Compound  Symmetry  System  Functional  Result  measured
Pt  Fm-3m  -  GGA-PBE  lattice constant a 3.967 Å; density 20.75 g/cm³; mean distance to the nearest neighbour 2.805 Å; mean distance from Pt to its 12 nearest neighbours 2.805 Å  a = 3.92 Å (fcc), density 21.45 g/cm³ (native platinum)
WSSe  -  ultrathin sheet, two layers, turned 180°, S over W  PBE+D3(BJ)  lattice constant a 3.219 Å; mean distance to the nearest neighbour 2.454 Å; height between the outermost atoms 9.514 Å; spacing of the two layers' centres 6.250 Å  -
niobium disulfide (NbS2)  -  ultrathin sheet  rVV10  lattice constant a 3.415 Å; mean distance to the nearest neighbour 2.505 Å; height between the outermost atoms 3.090 Å  -
Ti2Pt2GeSi  P-4m2  -  GGA-PBE  lattice constant a 4.202 Å; lattice constant c 5.948 Å; density 9.276 g/cm³; mean distance to the nearest neighbour 2.566 Å; mean distance from Pt to its 8 nearest neighbours 2.574 Å  -